Formula & Space group & System & Functional & Result & experiment \\
\hline
MnPdAs & P4/nmm & transition: Curie & PBE force theorem, mean field & mean-field T$_{C}$ from force-theorem exchange parameters 424 K & - \\
BeClF & P2$_{1}$2$_{1}$2$_{1}$ & - & r²SCAN & total magnetic moment per atom 0.00 μB/atom & - \\
RbAuBr$_{2}$ & Pnma & - & r2SCAN+rVV10 & shear modulus μ 3 GPa; Young's modulus of elasticity 8 GPa & - \\
OsIrCu$_{2}$Zn$_{4}$ & Amm2 & - & r²SCAN & B$_{0}$ 179 GPa & - \\
Li$_{3}$GdSb$_{2}$ & P-3m1 & - & PBE & largest local moment 6.93 μB; magnetization 0.00 T; FM stabilisation energy against the most favourable competing order -6 meV per magnetic atom & - \\
Ni$_{2}$SeI & Pmmn & - & HSE06 & calculated E$_{gap}$ 0.00 eV & - \\
Cs$_{3}$TlMo$_{2}$O$_{8}$ & P-3m1 & - & r²SCAN & heat of formation -2.09 eV atom⁻¹ & - \\
Si3B2C4S & I-4m2 & - & HSE06 & calculated E$_{gap}$ 1.96 eV & - \\
La$_{3}$AcN$_{2}$Te$_{3}$ & Cm & - & HSE06 with spin-orbit coupling & calculated E$_{gap}$ 1.37 eV & - \\
K$_{2}$CoPd$_{2}$S$_{4}$ & Fmmm & - & r²SCAN & crystallographic density D$_{x}$ 3.86 g cm⁻³; energy relative to competing phases 21 meV per atom; cohesive energy E$_{c}$ 3.76 eV atom⁻¹ & - \\
YNi$_{2}$B$_{2}$ & C2/c & - & r²SCAN & volume 12.0 Å³/atom & - \\
NiPtCl$_{6}$ & R-3 & - & PBE & volume 21.3 Å³/atom & - \\
Hg$_{2}$SnSe$_{4}$ & I-4 & - & r²SCAN & volume 29.0 Å³/atom & volume 27.55 Å³/atom (diffraction) \\
Rb2MgMnF6 & Fm-3m & - & HSE06 & calculated E$_{gap}$ 6.08 eV & - \\
Ag5(HF2)2F8 & C2/m & - & r²SCAN & calculated E$_{gap}$ 0.85 eV & - \\
K4TeO5 & I4 & - & a fit to the RPA's screening (on r2SCAN's bands) & screening parameter 1.37 Å⁻¹ & - \\
KMnF$_{5}$ & Immm & - & r2SCAN+U & heat of formation -2.71 eV atom⁻¹ & - \\
CaS2O7 & P21 & - & PBE & volume 17.7 Å³/atom & - \\
Ti$_{2}$Co & I4/mmm & - & PBE & crystallographic density D$_{x}$ 5.96 g cm⁻³; energy relative to competing phases -21 meV per atom; cohesive energy E$_{c}$ 5.49 eV atom⁻¹; D(E$_{F}$) 0.84 per eV per atom & - \\
Th$_{2}$Re$_{5}$Si$_{5}$ & Amm2 & - & r²SCAN & heat of formation -0.47 eV atom⁻¹ & - \\
CsAuS & Cmcm & - & r²SCAN & crystallographic density D$_{x}$ 5.90 g cm⁻³; energy relative to competing phases -30 meV per atom; cohesive energy E$_{c}$ 3.27 eV atom⁻¹ & - \\
NaCuBe$_{2}$As$_{2}$ & R-3m & - & HSE06+D3 & calculated minimum direct energy gap 1.63 eV; crystallographic density D$_{x}$ 4.68 g cm⁻³ & - \\
Ti$_{2}$Co$_{2}$Si & Immm & - & r²SCAN & volume 13.1 Å³/atom & - \\
GeH$_{3}$Cl & Cmc2$_{1}$ & - & HSE06+D3 & volume 15.8 Å³/atom & - \\
Cu4BS3 & R-3 & - & HSE06 & calculated minimum direct energy gap 2.30 eV; crystallographic density D$_{x}$ 4.74 g cm⁻³; energy relative to competing phases 184 meV per atom & - \\
LaIr$_{2}$Sb$_{2}$ & P4/nmm & - & r²SCAN & heat of formation -0.75 eV atom⁻¹ & - \\
LuHO & F-43m & - & HSE06 & calculated minimum direct energy gap 5.60 eV & - \\
Sr6GaN5 & P63/mcm & - & HSE06 & total magnetic moment per atom 0.00 μB/atom & - \\
FeF$_{4}$ & P4$_{2}$/mnm & - & r2SCAN+U+rVV10 & total magnetic moment per atom 0.00 μB/atom & - \\
Li2ZnS2 & P3m1 & no spin & r²SCAN & crystallographic density D$_{x}$ 2.88 g cm⁻³; cohesive energy E$_{c}$ 3.36 eV atom⁻¹ & - \\
YFeN$_{2}$ & P4/nmm & - & r²SCAN & largest local moment 2.45 μB; magnetization 0.00 T; absolute spin polarisation at the Fermi level 0.0 %; FM stabilisation energy against the most favourable competing order -372.7 meV per magnetic atom & - \\
K2S2O7 & P1 & - & PBE & total magnetic moment per atom 0.00 μB/atom & - \\